Calculated properties

HSE06@PBE predicts that O-site N (N_{O}) (3-fold site) in ZrO2 (Pca2_1) (1 in 16) (remark: doubtful) has a computed widest band gap in the vicinity of the Fermi level of 2.618 eV. When undoped ZrO2 (phase not stated) is measured, the band gap is 5.8 eV (indirect).
r2SCAN predicts that a neutral Nb-site vacancy (V_{Nb}) in sulvanite Cu3NbS4 (P-43m) (32-atom cell) has a computed widest band gap in the vicinity of the Fermi level of 1.217 eV and a computed gap between the highest occupied and lowest unoccupied levels of 0.000 eV.
GFN1-xTB (tight binding) predicts that a neutral Se-on-S antisite defect (Se_{S}) in WSSe (P-6m2) (24-atom cell) (remark: doubtful: it relaxed to a cell whose proportions differ from the given one's by over 8%) has a computed widest band gap in the vicinity of the Fermi level of 1.413 eV and a computed gap between the highest occupied and lowest unoccupied levels of 1.413 eV. Measurements on WSSe (P3m1) find an optical gap of 1.9 eV (film, 1 layer, 0 K, photoluminescence).
PBE predicts that a neutral O vacancy (next to 1 O, 2 Si and 1 Sn) in SnSi3O8 (Cmmm) (24-atom cell) has a computed widest band gap in the vicinity of the Fermi level of 2.849 eV and a computed gap between the highest occupied and lowest unoccupied levels of 2.849 eV.